Within rVV10, krypton (Kr) (space group Fm-3m) is found to have a Poisson's ratio (Hill average) of 0.284.
Within PBEsol, A15 V3Pt (space group Pm-3n) is found to have a Poisson's ratio (Hill average) of 0.306, a longitudinal speed of sound in a polycrystal of 5.967 km/s, a transverse speed of sound in a polycrystal of 3.154 km/s and an elastic Debye temperature of 441.6 K.
Within HSE06, Ga$_2$Ir$_3$Ti (space group P4/mmm) (at 5 GPa) is found to have a Poisson's ratio (Hill average) of 0.318, a longitudinal speed of sound in a polycrystal of 5.321 km/s, a transverse speed of sound in a polycrystal of 2.749 km/s and an elastic Debye temperature of 381.6 K.
Within EAM (force field), Au$_7$Ni (space group I4/mmm) (remark: doubtful) is found to have a Poisson's ratio (Hill average) of 0.407, a longitudinal speed of sound in a polycrystal of 3.419 km/s, a transverse speed of sound in a polycrystal of 1.351 km/s and an elastic Debye temperature of 179.7 K.
Ga$_2$Lu$_6$N (space group Fm-3m) was studied in PBEsol, where its Poisson's ratio (Hill average) equals 0.232, its longitudinal speed of sound in a polycrystal equals 3.644 km/s, its transverse speed of sound in a polycrystal equals 2.152 km/s and its elastic Debye temperature equals 257.4 K.
Measurements on unstrained RbCl (Fm-3m) find a Poisson's ratio of 0.297 (isotropic average of measured elastic constants). rubidium chloride (RbCl) (space group Fm-3m) (constrained to the KCl lattice) was studied in r2SCAN, where its Poisson's ratio (Hill average) equals 0.368.
ordered CdTe$_{0.75}$S$_{0.25}$ (space group Pm-3m) was studied in optB88-vdW, where its Poisson's ratio (Hill average) equals 0.305, its longitudinal speed of sound in a polycrystal equals 3.575 km/s, its transverse speed of sound in a polycrystal equals 1.894 km/s and its elastic Debye temperature equals 209.1 K.
C15 Ni$_2$Ca was studied in optPBE-vdW, where its Poisson's ratio (Hill average) equals 0.303, its longitudinal speed of sound in a polycrystal equals 5.115 km/s, its transverse speed of sound in a polycrystal equals 2.720 km/s and its elastic Debye temperature equals 362.0 K.